AgAuCaGeS$_{4}$ [No. 5]
functional: HSE06
computed band gap: 1.63 eV

intermetallic Ni$_{2}$In$_{3}$(11$\bar{2}$0) surface [No. 164], 8.7 Å film
functional: r²SCAN
computed band gap: 0.00 eV

AgCd$_{2}$GaSe$_{4}$ (silver cadmium gallium selenide) [No. 8]
functional: PBEsol+D3(BJ)
computed band gap: 0.00 eV
lab value: AgCd2GaSe4 (phase not stated): band gap = 1.74 eV (77 K, approximate value)

Zr6RuIn [R-3], (10-10) surface, 11.7 Å film
functional: optB88-vdW
computed band gap: 0.00 eV

Sc3Zn2Ga [P-3m1]
functional: LDA (VWN)
computed band gap: 0.00 eV

intermetallic Sc$_{2}$NbZn [No. 123]
functional: HSE06
computed band gap: 0.00 eV

intermetallic BaSr$_{2}$Cu, thin film exposing the (11$\bar{2}$0) face, about 9 Å thick (on the ordered crystal's own axes), with Eu for the outermost Ba
functional: HSE06
computed band gap: 0.00 eV

intermetallic Sr$_{3}$Au$_{4}$Al$_{2}$(010) surface [No. 12], 4.6 Å film
functional: HSE06
computed band gap: 0.00 eV

MgHg$_{2}$Te$_{3}$ (magnesium mercury telluride) [No. 36], (100) face, 13.7 Å film
functional: HISS
computed band gap: 2.09 eV

ordered HfTa$_{0.5}$Nb$_{0.5}$Ge(001) surface [No. 71], 22.0 Å film
functional: rev-vdW-DF2
computed band gap: 0.00 eV

Hf$_{3}$Te$_{2}$ (hafnium telluride) [No. 139], isolated sheet, 2 layers
functional: vdW-DF3-opt2
computed band gap: 0.00 eV

AsB$_{4}$P$_{2}$Sb [No. 160]
functional: PBEsol
computed band gap: 0.23 eV

BiLi2RbCl6 [No. 148], (11-20) surface plane, 6.6 Å film
functional: HSE06
remark: doubtful: the cells may differ in a second way, such as a distortion that only some of them made, so their differences needn't come from the stated change
computed band gap: 4.69 eV

ordered Mg$_{0.2}$Cd$_{0.8}$Se$_{0.4}$Te$_{0.6}$ [No. 160]
functional: optB86b-vdW
computed band gap: 0.31 eV

Y5ZrSb6 [C2/m], (010) surface, 12.8 Å film
functional: rev-vdW-DF2
computed band gap: 0.00 eV

intermetallic Pt$_{4}$Ni(110) surface [No. 87], 8.6 Å film
functional: PBEsol
computed band gap: 0.00 eV

Hf4MnRh3 [P4/mmm], (110) surface, 6.8 Å film
functional: HSE06
computed band gap: 0.00 eV

BaF$_{4}$H$_{2}$O$_{2}$Te(100) surface [No. 31], 4.1 Å film
functional: PBEsol
computed band gap: 4.82 eV
lab value: bulk BaF4H2O2Te (Pmn21): optical gap = 5.9 eV

Sc6FeSe2 [P-62m], (10-10) surface, 19.0 Å film
functional: HISS
computed band gap: 0.00 eV

Ag$_{2}$BiSbSe$_{4}$ [No. 74]
functional: PBEsol
computed band gap: 0.00 eV

intermetallic ScPtZn [No. 189]
functional: PBEsol
computed band gap: 0.00 eV

ordered BaSe$_{0.5}$Te$_{0.5}$(110) surface [No. 123], 16.9 Å film
functional: r²SCAN
computed band gap: 2.13 eV

NiAu2Zn3 [P4/mmm]
functional: WC
computed band gap: 0.00 eV

Zr4Mn [I4/m]
functional: HSE06
computed band gap: 0.00 eV

Ti$_{2}$Se (titanium selenide) [No. 12], (001) face, 9.1 Å film
functional: HISS
computed band gap: 0.00 eV

MgZrZn2 [Fm-3m], (110) surface, 16.1 Å film
functional: HSE06
computed band gap: 0.00 eV

KCuTe (potassium copper telluride), thin film exposing the (11$\bar{2}$0) face, about 11 Å thick (on the ordered crystal's own axes), with Cs for the outermost K
functional: HISS
computed band gap: 2.53 eV

lanthanum lutetium oxide [No. 62]
functional: HSEsol
computed band gap: 6.28 eV
lab value: optical gap = 5.6 eV (at an unstated temperature, on a single crystal)

Cu$_{2}$S$_{3}$SeSiZn [No. 8]
functional: HSE06
computed band gap: 2.25 eV

Zr2N2O [C2/m]
functional: HSE06
computed band gap: 2.96 eV

cesium silver bismuth iodide [No. 225]
functional: r²SCAN
computed band gap: 1.09 eV

intermetallic TiPtAuCu [No. 119]
functional: HSE06
computed band gap: 0.00 eV